Computed values

- Bi8AuZnRh2 (I4/mmm): LDA density of states within about 0.4 eV of the Fermi level 0.350 states/eV per atom
- Sn2Mo3Cr3 (R-3): SevenNet-l3i5 (machine-learned potential) (remark: without LO-TO splitting) highest zone-center phonon 262 cm⁻¹
- Mn6O (P-31m), [11-20] axis strained uniaxially by -2.25%: r²SCAN mean transverse strain 0.751 %
- high-temperature tetragonal NiLa2O4, [001] axis strained uniaxially by +3%: r²SCAN (remark: not the ground state) density of states within about 0.2 eV of the Fermi level 0.106 states/eV per atom, spin polarisation near the Fermi level -36.88 %, largest spin moment on one atom 1.645 μB, uniaxial stress, positive in tension 6.029 GPa; vs experimental value: unstrained NiLa2O4 (P42/ncm): ordered moment 1.7 μB (for Ni, roughly)
- GaFeLa2C (P4/mmm): PET-OMat-S (machine-learned potential) elastic constant C44 32.09 GPa, Poisson's ratio (Hill average) 0.286, longitudinal speed of sound in a polycrystal 4.566 km/s, transverse speed of sound in a polycrystal 2.498 km/s, elastic Debye temperature 299.1 K
- CsSbN2 (Fd-3m): PBEsol median energy of the optical transitions 4.675 eV, shear modulus (Hill average) 33.42 GPa, Young's modulus (Hill average) 88.65 GPa, elastic constant C11 103.1 GPa, elastic constant C12 76.12 GPa
- Cs2SeCl2Br4 (I4/mmm): MACE-MPA-0+D3(BJ) (machine-learned potential) bulk modulus 13 GPa
- CuKSe (P4/nmm): PBEsol volume 22.1 Å³ per atom; vs experimental value: CuKSe (P63/mmc): volume 24.06 Å³/atom (diffraction)
- AgIrCoTi (P4222): N12 density of states within about 0.4 eV of the Fermi level 0.872 states/eV per atom, spin polarisation near the Fermi level -40.39 %, largest spin moment on one atom 0.963 μB
- 2H-InAgO2 (P63/mmc): r²SCAN theoretical band gap 0.73 eV; vs experimental value: InAgO2 (α, delafossite, R-3m): band gap 1.9 eV
- PtCo2FeN (P4/mmm): SevenNet-0 (machine-learned potential) volume 10.7 Å³ per atom
- NiFe3Co4 (P-4m2): MEAM (force field) bulk modulus 202 GPa
- CdCo7O8 (P3m1): MACE-MPA-0 (machine-learned potential) (remark: not the ground state) lowest optical phonon at the zone centre (negative if imaginary) 33.87 cm⁻¹
- Au4Si (P4/nmm): PBEsol volume 17.3 Å³ per atom
- MnYC2 (Cmcm), UUDD spin arrangement: r²SCAN density of states within about 0.4 eV of the Fermi level 0.342 states/eV per atom, largest spin moment on one atom 1.878 μB
- Pb3Nb2O8 (R-3m): PBEsol hole mass (harmonic mean over directions) 0.867 m_e